First-principles data

Calculations on LiCuBe4 (F-43m, cubic) with DFT (r2SCAN) yield a ΔHf of -0.07 eV per atom.
With r²SCAN+rVV10, we obtain for NaIrSe2 (Fd-3m, cubic) a ΔHf of -0.70 eV per atom.
With DFT (r2SCAN), we obtain for HfTaCP (R3m) a ΔHf of -1.09 eV per atom.
Calculations on CaYO2F (R3m, rhombohedral) with DFT (r2SCAN) yield a ΔHf of -3.64 eV per atom.
With DFT (r2SCAN), we obtain for CaRhAl4As2 (R-3m, rhombohedral) a ΔHf of -0.85 eV per atom.
With DFT (r2SCAN), we obtain for MoSiN4 (R3m) a ΔHf of -0.42 eV per atom.
With r²SCAN+D4, we obtain for GeS2 (P42/nmc, tetragonal) a ΔHf of -0.37 eV per atom. In experiments on GeS2 (P21/c), the formation enthalpy is -125 kJ/mol, or -0.431 eV per atom (at 298 K, by fluorine bomb calorimetry).
Calculations on ZnAl3GeN5 (P2221) with DFT (r2SCAN) yield a ΔHf of -1.09 eV per atom.
With r²SCAN+rVV10, we obtain for Cs2HgCl4 (P21212, orthorhombic) a ΔHf of -1.70 eV per atom.
Calculations on Ca3LaTi4N8 (Cmm2, orthorhombic) with DFT (r2SCAN) yield a ΔHf of -1.65 eV per atom.
Calculations on WSeS (P-6m2, hexagonal) with HSE06+D3 yield a ΔHf of -0.76 eV per atom.
With DFT (r2SCAN), we obtain for TaTcSi (Pnma) a ΔHf of -0.55 eV per atom.